Simulation summary

Formula  Symmetry  System  lab value  Method  Remark  Calculated band gap [eV]
orthorhombic ordered Cs0.5Na0.5MgSb0.5As0.5  Imm2, orthorhombic  -  -  HSE  -  1.39
tetragonal NiBaPF  P4/nmm, tetragonal  +1.6% equibiaxial strain in (001)  -  r²SCAN+SOC  -  0.00
hexagonal WTiCAs  P63mc, hexagonal  -  -  HSE  -  0.00
tetragonal ordered AlP0.5Sb0.5  P-4m2, tetragonal  -  -  GLLB-SC  -  1.34
Rb2CaMgF6  Fm-3m  -  -  r²SCAN  -  7.95
tetragonal TaP (tantalum phosphide)  I41md, tetragonal  +1.6% equibiaxial strain in (001)  unstrained TaP (I41md): band gap = 0 eV (metallic, no gap)  vdW-DF2  -  0.00
tetragonal In4AuCuSc6  I4/mmm, tetragonal  ε_biax = +3% in the (001) plane, all other strains zero  -  HSE  -  0.00
triclinic InScCs2I4Br2  P-1, triclinic  -  -  LC-ωPBE  -  7.45
triclinic ordered Si0.75Ge0.25SSe  P1, triclinic  -  -  rVV10  -  1.63
ZrSe2  R-3m  at 3 GPa  ZrSe2 (1T, P-3m1) at ambient pressure: band gap = 1.1 eV  HSE06+D3(BJ)  -  0.47
tetragonal ZnCuAu2  P4/mmm, tetragonal  -  -  GGA-PBEsol  -  0.00
YAgS2  P-421m  -  -  HSE  -  2.23
monoclinic ordered LaZnAs0.5P0.5  C2/m, monoclinic  -  -  HSE  -  0.00
monoclinic PNO  Cc, monoclinic  -  -  GW (G0W0 from r²SCAN)  -  7.85
monoclinic ordered AlI0.5Br0.5  C2/m, monoclinic  same cell size and shape as Ga2IBr  -  r²SCAN+D3(BJ)  -  0.54
rhombohedral Cr3VS6  R-3, rhombohedral  -  -  evGW0@r²SCAN  not the ground state  1.15
orthorhombic PbSn3Rh2  Fmm2, orthorhombic  at p = 6 GPa  -  r²SCAN+SOC  -  0.00
tetragonal MgCs2H4  I4/mmm, tetragonal  -0.8% [100] uniaxial strain  -  GGA-PBEsol  -  2.86
hexagonal ordered Mg0.75Hg0.25O  P-6m2, hexagonal  -  -  HSE  -  1.11
Pt3TeS3Se2  P3m1  -  -  rVV10  -  0.00
triclinic Hg3As2Cl2  P-1, triclinic  -  -  HSE06+D3  -  1.36
trigonal Zn2Ag2LaMg  P-3m1, trigonal  -  -  WC  -  0.00
rhombohedral TiWTaC3  R3, rhombohedral  -  -  HSE12s  -  0.00
rhombohedral ordered Cd0.2Zn0.8S0.4Te0.6  R3m, rhombohedral  +1.6% equibiaxial strain in (10-10)  -  HSE  -  1.17